Computed values

Task: estimate the DD-RSH-CAM result for AuRbS (Cmcm) (on the lattice of CsAuS).
Answer: calculated band-gap energy 3.79 eV

Q: What does MACE-MPA-0 (machine-learned potential) give for MgLu2HfO6 (R3)?
A: The V/N is 12.6 A^3/atom.

Task: estimate the PET-OMat-S (machine-learned potential) result for MnRhPtIn (F-43m).
Answer: V/N 16.1 A^3/atom

In experiments on unstrained SiO2 (P3221), the highest zone-centre phonon is 1157 cm⁻¹ (1.5 K, infrared reflectivity fit).
Task: estimate the PET-OMAD-S (machine-learned potential) result for alpha-quartz SiO2 (P3221) (+6.75% shear strain between [1-100] and [0001]) (remark: without LO-TO splitting).
Answer: maximum zone-center phonon frequency (no LO-TO splitting) 1151 cm-1

Q: What does AM05+U give for Nb2MnO6 (C2/m)?
A: The magnetic moment per atom is 0.56 μ_B/atom.

Q: What does LDA give for WVN2 (Pmm2) (remark: without LO-TO splitting)?
A: The maximum zone-center phonon frequency (no LO-TO splitting) is 670 cm-1.

Q: What does N12 give for Sn4STe3 (R-3m)?
A: The calculated band-gap energy is 0.00 eV.

Q: What does PBEsol give for CdHg5S2Se4 (P1) (+1% biaxial strain in the (001) plane)?
A: The elastic strain energy is 1.260 meV per atom and the ⟨σ∥⟩ (tension positive) is 0.744 GPa.

Task: estimate the vdW-DF2 result for Al2TiInSb4 (I-4).
Answer: heat of formation -0.17 eV/atom

Q: What does LDA give for NiNbTi2 (Cmmm)?
A: The near-Fermi-level density of states (DOS, window half-width ≈ 0.4 eV) is 1.204 states/eV per atom.

Q: What does r²SCAN+D3(BJ) give for InSbSe3 (Cmc21) (+3% uniaxial strain along [100], other dimensions held)?
A: The average nearest-neighbor distance is 2.739 Å, the minimum distance from Se to its nearest neighbors is 2.681 Å and the maximum distance from Se to its first-shell neighbors is 3.082 Å.

Q: What does r²SCAN-L give for SnAl3Ta2 (Fmmm)?
A: The V/N is 21.7 A^3/atom.